{"compound": "BeCuYSi2", "space_group": "I-4m2", "method": "DFT-PBE", "E_form [eV/atom]": -0.48}
{"compound": "ZrThCl8", "space_group": "I-4", "system": "start: HSE06", "method": "derived from G0W0@HSE06", "one-shot GW bandgap correction ΔEg on top of HSE06 [eV]": 1.20}
{"compound": "Bi2RbF7", "space_group": "C2", "method": "r2SCAN+rVV10", "V/N [Å³ per atom]": 16.5}
{"compound": "AlMn12Lu10C18", "space_group": "I-43m", "method": "DFT-r2SCAN", "ρ [g/cm3]": 8.92, "energy above the lowest-energy combination of other phases [meV atom⁻¹]": -2, "atomisation energy per atom [eV/atom]": 5.80, "N(EF) [per eV per atom]": 0.24}
{"compound": "NiZn2O4", "space_group": "Imma", "method": "DFT-PBE", "V/N [Å³ per atom]": 10.5}
{"compound": "inverse spinel nickel aluminate", "space_group": "Imma", "method": "DFT-PBE", "maximum local magnetic moment [μB]": 1.53, "magnetisation μ0M [T]": 0.00, "min(E_non-FM) − EFM [meV per magnetic atom]": -20}
{"compound": "FeKPO4", "space_group": "I-4", "method": "DFT-HSE06", "calculated minimum direct energy gap [eV]": 4.01}
{"compound": "CsAgS", "space_group": "Cmcm", "method": "r2SCAN+rVV10", "V/N [Å³ per atom]": 32.0}
{"compound": "Mn2SbO6", "space_group": "P42/mnm", "method": "r2SCAN+U", "maximum local magnetic moment [μB]": 3.17, "magnetisation μ0M [T]": 0.86, "abs((N_↑ − N_↓)/(N_↑ + N_↓)) at EF [%]": 100, "min(E_non-FM) − EFM [meV per magnetic atom]": 30.4}
{"compound": "NaRbS", "space_group": "P63/mmc", "method": "r2SCAN+rVV10", "ρ [g/cm3]": 2.78, "atomisation energy per atom [eV/atom]": 2.91}
{"compound": "4H-Ge", "space_group": "P63/mmc", "method": "DFT-r2SCAN", "V/N [Å³ per atom]": 22.8, "experiment": "Ge (Fd-3m): volume 22.64 Å³/atom (298 K, diffraction)"}
{"compound": "Nb6Si2B", "space_group": "P-62m", "method": "DFT-r2SCAN", "net spin moment [μB per atom]": 0.00}
{"compound": "Heusler FeRu2Si", "method": "DFT-r2SCAN", "maximum local magnetic moment [μB]": 3.21, "magnetisation μ0M [T]": 0.94, "abs((N_↑ − N_↓)/(N_↑ + N_↓)) at EF [%]": 80, "min(E_non-FM) − EFM [meV per magnetic atom]": 107, "experiment": "ordered moment 3.7 μB (Heusler, L21/B2, for Fe, 4.2 K)"}
{"compound": "C14 MgCo2", "space_group": "P63/mmc", "method": "DFT-r2SCAN", "V/N [Å³ per atom]": 13.2}
{"compound": "KAgF3 (potassium trifluoroargentate(II))", "space_group": "Pnma", "method": "DFT-r2SCAN", "E_form [eV/atom]": -2.05}
{"compound": "Ag3K2RbSb2", "space_group": "R-3m", "method": "DFT-HSE06", "net spin moment [μB per atom]": 0.00}